Within r2SCAN+D3(BJ), CCl3F3Si in C2/m ([100] axis strained uniaxially by +1.6%) (remark: doubtful) is found to have a hole eff. mass (directional harmonic avg.) of 2.722 m₀.
Within vdW-DF-C09, NbLi3S2Se2 in Cmm2 (remark: doubtful) is found to have a hole eff. mass (directional harmonic avg.) of 1.755 m₀.
Within r2SCAN, CsNiF3 in Pm-3m (remark: not the ground state) is found to have a hole eff. mass (directional harmonic avg.) of 3.691 m₀ and a maximum local spin moment of 1.799 μ_B. Measurements on CsNiF3 (P63/mmc) find an ordered moment of 2.26 μB (for Ni, neutron diffraction).
sodium aurate in Cmcm ([010] axis strained uniaxially by +2%) was studied in PBEsol (remark: doubtful), where its hole eff. mass (directional harmonic avg.) equals 2.080 m₀.
Within PBEsol, SnAg2MgS4 in I222 is found to have a hole eff. mass (directional harmonic avg.) of 0.441 m₀.
TaNa3Se4 in I-42m was studied in r2SCAN (remark: doubtful: two programs disagree under PBEsol), where its hole eff. mass (directional harmonic avg.) equals 1.808 m₀.
PdGeS2Se in C2/m (under biaxial strain of +1.5% in the (010) plane, other dimensions fixed) was studied in rev-vdW-DF2, where its hole eff. mass (directional harmonic avg.) equals 1.276 m₀, its total energy per atom referenced to zero strain equals 1.039 meV atom⁻¹ and its mean biaxial stress (tension positive) equals 0.581 GPa.
Cu3TaSe4 in I-42m was studied in LDA, where its hole eff. mass (directional harmonic avg.) equals 0.614 m₀.
Fe3TiHfP2 in R3m was studied in LDA, where its hole eff. mass (directional harmonic avg.) equals 0.526 m₀.
Within r2SCAN, InSc4YN6 in P3m1 is found to have a hole eff. mass (directional harmonic avg.) of 0.413 m₀, a GH of 135.6 GPa, a VRH-averaged elastic modulus E of 331.6 GPa, an elastic tensor component C11 of 398.4 GPa and an elastic tensor component C12 of 108.0 GPa.
Within r2SCAN+D4, C14H8Se2 in P21/c is found to have a hole eff. mass (directional harmonic avg.) of 3.362 m₀.
Within LDA+U, AlCr2ScO6 in R3 (remark: doubtful) is found to have a hole eff. mass (directional harmonic avg.) of 2.945 m₀.
strontium nickel tungstate in I4/m ([001] axis strained uniaxially by +1%) was studied in mBJ (remark: doubtful), where its hole eff. mass (directional harmonic avg.) equals 0.815 m₀.
Within r2SCAN+D4, 15R-carborundum in R3m (strained +1.5% in shear between [11-20] and [1-100]) is found to have a hole eff. mass (directional harmonic avg.) of 0.682 m₀. When SiC (6H, P63mc) is measured, the hole mass is 1 m_e (p-type, Hall measurements).
B2PSb in Pmc21 was studied in PBEsol (remark: doubtful: the gap is so narrow that the bands may be inverted), where its hole eff. mass (directional harmonic avg.) equals 0.333 m₀.
Within OFR2, Cd3BeS2Se2 in R3m is found to have a hole eff. mass (directional harmonic avg.) of 0.330 m₀.
ZnRbAs in P63/mmc was studied in r2SCAN, where its hole eff. mass (directional harmonic avg.) equals 0.126 m₀.
C12H8AuN5O3 in C2 was studied in r2SCAN+rVV10, where its hole eff. mass (directional harmonic avg.) equals 4.422 m₀.
Within PBEsol, AlTlO2 in Ima2 is found to have a hole eff. mass (directional harmonic avg.) of 4.505 m₀.
Within GLLB-SC, Mg2SnTe4 in I-42m is found to have a hole eff. mass (directional harmonic avg.) of 0.531 m₀.
Ag2AsOF5 in Imm2 was studied in WC (remark: doubtful), where its hole eff. mass (directional harmonic avg.) equals 8.997 m₀.
Within WC, IrNbSi in F-43m (remark: doubtful) is found to have a hole eff. mass (directional harmonic avg.) of 0.379 m₀.
ZnMgO2 in C2/m ((001) plane strained biaxially by +3%) was studied in PBEsol, where its hole eff. mass (directional harmonic avg.) equals 1.019 m₀, its total energy per atom referenced to zero strain equals 16.76 meV atom⁻¹ and its mean biaxial stress (tension positive) equals 9.218 GPa.
Within PBEsol, Rh3CoSb4P4 in P1 (fixed CoRh3As4P4 cell) is found to have a hole eff. mass (directional harmonic avg.) of 0.382 m₀.